Computed values

orthorhombic CsGeI2Br (Pmmm), (001) in-plane biaxial strain of -1.6% by SevenNet-0 (machine-learned potential) → volume 39.7 Å^3/atom
monoclinic yttrium tantalate (P2/c) by r²SCAN+rVV10 → formation energy per atom -3.63 eV per atom; vs experiment: formation enthalpy -2067 kJ/mol (M' monoclinic, powder, 298 K, oxide melt solution calorimetry with literature oxide enthalpies)
orthorhombic germanium selenide (Cmcm) by GLLB-SC (remark: doubtful) → calculated minimum direct band gap 1.186 eV; vs experiment: GeSe (orthorhombic layered, Pnma): smallest direct gap 1.21 eV (300 K, photoreflectance)
SnSi5C6 (P3m1) by SevenNet-0 (machine-learned potential) → modulus of rigidity (Hill average) 102.9 GPa, E_VRH 260.5 GPa, C11 318.1 GPa, C12 116.9 GPa, C13 105.8 GPa, C33 381.0 GPa
orthorhombic Ga4BiAs2Sb (Pmm2) by PET-OMat-S (machine-learned potential) → formation energy per atom -0.15 eV per atom
cubic Hg3Sb (Pm-3m) by PET-OMat-S (machine-learned potential) → volume 25.7 Å^3/atom
GaAlNP (P3m1) by PET-OMat-S (machine-learned potential) → lowest Γ-point phonon frequency excluding acoustic modes (imaginary reported as negative) 110.1 cm^-1
cubic MoCo2Al (Fm-3m), uniaxial [001] strain of +1.5% by EAM (force field) → volume 13.7 Å^3/atom
orthorhombic Fe3CoPdNi7 (Pmm2), (001) in-plane biaxial strain of -0.75% by DFT-PBEsol → volume 10.9 Å^3/atom
tetragonal W4VN5 (I4/m), under 4.5 GPa by BLYP → calculated band gap 0.00 eV
monoclinic WPdSi (Cm) by DFT-r2SCAN → theoretical density 12.19 g/cm3, ⟨dNN⟩ 2.520 Å, lattice parameter along the a axis 9.586 Å, cell length b 2.785 Å, c-axis lattice parameter 13.49 Å, lattice angle β of the conventional cell 105.7 degrees
Mn2CoNiGe2 (P-6m2) by DFT (LDA) → volume 11.5 Å^3/atom
ZrTi3Se8 (Cmmm) by GFN1-xTB (tight binding) (remark: doubtful: it relaxed to a cell whose proportions differ from the given one's by over 8%) → density of states N(E) averaged over approximately EF ± 0.4 eV 0.894 states/eV per atom
monoclinic IrPtNi2Si4 (Pm) by MACE-MPA-0 (machine-learned potential) → modulus of rigidity (Hill average) 77.44 GPa, E_VRH 203.0 GPa, Poisson's ratio (Voigt–Reuss–Hill average) 0.311, vL (polycrystal) 5.478 km s⁻¹, shear sound speed (polycrystalline) 2.871 km s⁻¹, ΘD (elastic) 400.2 K
rhombohedral WSSe (R3m) by rev-vdW-DF2 → volume 19.2 Å^3/atom
TiCoBi (F-43m) by r²SCANh → calculated band gap 1.41 eV
stannite CuZn2GaSe4 (I-42m) by PBEsol+D3(BJ) → formation energy per atom -0.50 eV per atom
tetragonal In4PAs2Sb (I-42m) by DFT-PBEsol (remark: without LO-TO splitting) → ω_max(Γ) 304 cm^-1
SnSiO4 (P-3m1) by HSE06@PBE → calculated band gap 3.69 eV
trigonal In2AlAsSb2 (P3m1), (0001) in-plane biaxial strain of +2% by DFT-PBEsol → volume 31.5 Å^3/atom
monoclinic TiSi3O8 (C2/m), (010)-plane biaxial strain: +2.25%, cell clamped out of plane by DFT-PBE (remark: doubtful) → electron effective mass 2.32 m_e
L12 Fe3Ni by DFT-PBEsol → lattice parameter along the a axis 3.481 Å, theoretical density 8.906 g/cm3, ⟨dNN⟩ 2.461 Å
In3GaSe4 (I-42m), +1% biaxial strain in the (001) plane by DFT (LDA) → ΔE vs. the undeformed cell 0.949 meV per atom, half-trace of the in-plane stress tensor (compression negative) 0.610 GPa
B1 calcium sulfide, uniaxial [001] strain of +1% by DFT-PBE → volume 23.5 Å^3/atom; vs experiment: unstrained CaS (Fm-3m): volume 23.03 Å³/atom (diffraction)
rhombohedral MgInAlO4 (R3m) by DFT-PBE → calculated band gap 2.64 eV
hexagonal Al2InGaO6 (P-6m2) by DFT-PBEsol → formation energy per atom -2.08 eV per atom
GeSc2S2Te2, nanosheet, under an in-plane biaxial strain of +2% by DFT (LDA) → ΔE vs. the undeformed cell 6.501 meV per atom, mean in-plane 2D stress (positive = tensile) 3.176 N/m
monoclinic Ga5AlAs6 (Pm) by DFT-PBEsol → electron effective mass 0.04 m_e
cubic SrMgGe (F-43m), same cell size and shape as CaMgGe by HSEsol → calculated minimum direct band gap 1.310 eV
rock-salt lanthanum monoselenide by DFT (LDA) → C44 15.99 GPa, Poisson's ratio (Voigt–Reuss–Hill average) 0.312, vL (polycrystal) 4.404 km s⁻¹, shear sound speed (polycrystalline) 2.301 km s⁻¹, ΘD (elastic) 256.4 K; vs experiment: Debye temperature 231 K (NaCl type, calorimetric, from specific heat at helium temperatures)
Sc4COCl4, nanosheet by DFT-PBE → vacuum work function 4.29 eV
hexagonal MgZn2Te3 (P63mc) by DFT-PBEsol → mh* (harmonic average over directions) 0.262 m_e